Sr3CaPd (Cm) | DFT-r2SCAN | cell volume per atom 40.8 Å³/atom
Ba4RuO6 (R-3c) | DFT-r2SCAN | cell volume per atom 17.4 Å³/atom
Ca5Sn2 (Cccm) | DFT-r2SCAN | cell volume per atom 32.5 Å³/atom
NaCl-type LuBi | r2SCAN+rVV10 | cell volume per atom 29.3 Å³/atom
SrPtCd (Pnma) | DFT-r2SCAN | cell volume per atom 24.3 Å³/atom [experimental value: volume 24.41 Å³/atom (298 K, diffraction)]
TiMo2Si6 (C222) | DFT-r2SCAN | cell volume per atom 13.5 Å³/atom
SrPd2Ag3 (P6/mmm) | DFT-r2SCAN | cell volume per atom 20.2 Å³/atom
HgP (R-3m) | DFT-r2SCAN | cell volume per atom 24.2 Å³/atom
HfZr2Ge2 (P4/mbm) | DFT-r2SCAN | cell volume per atom 19.3 Å³/atom
Er2Ni12As7 (P-6) | DFT-r2SCAN | cell volume per atom 13.4 Å³/atom [experimental value: volume 13.69 Å³/atom (diffraction)]
Ho2Ga3Si (P6/mmm) | DFT-r2SCAN | cell volume per atom 19.7 Å³/atom
MnP-type PdSi | DFT-r2SCAN | cell volume per atom 14.8 Å³/atom [experimental value: volume 14.51 Å³/atom (diffraction)]